DFT results

ErPdBi (F-43m)
functional: vdW-DF3-opt2
isotropic shear modulus: 39.6 GPa
isotropic Young's modulus: 103 GPa
isotropic Poisson's ratio: 0.305
elastic constant C11: 137 GPa
elastic constant C12: 63.6 GPa
elastic constant C13: 63.6 GPa
observed: Young's modulus 110 GPa (half-Heusler, polycrystal, spark plasma sintered, PEM)

NaBH4 (P42/nmc)
functional: rVV10
lattice constant a: 4.279 Å
lattice constant c: 5.803 Å
observed: a = 4.332 Å (low-temperature tetragonal, below 190 K, X-ray diffraction)

Rb2CO3 (P21/c)
functional: MS2
volume: 18.1 Å³ per atom
observed: volume 17.97 Å³/atom (diffraction)

2H-SnS2
functional: r²SCANh
volume: 24.4 Å³ per atom

CdCr2Se4 spinel
functional: AM05
net magnetic moment: 0.86 μB per atom
observed: saturation moment per atom 0.86 μB (spinel, 4.2 K)

A-type Pr2O3 (P-3m1)
functional: PBE
formation energy: -3.27 eV per atom
observed: formation enthalpy -432.5 kcal/mol, or -3.751 eV/atom (hexagonal, 298 K)

hexagonal Na3Sb (P63/mmc)
functional: r2SCAN
volume: 29.0 Å³ per atom
observed: volume 29.48 Å³/atom (diffraction)

wurtzite CdS (P63mc)
functional: r²SCAN+rVV10
bulk modulus: 63 GPa
observed: bulk modulus 64.3 GPa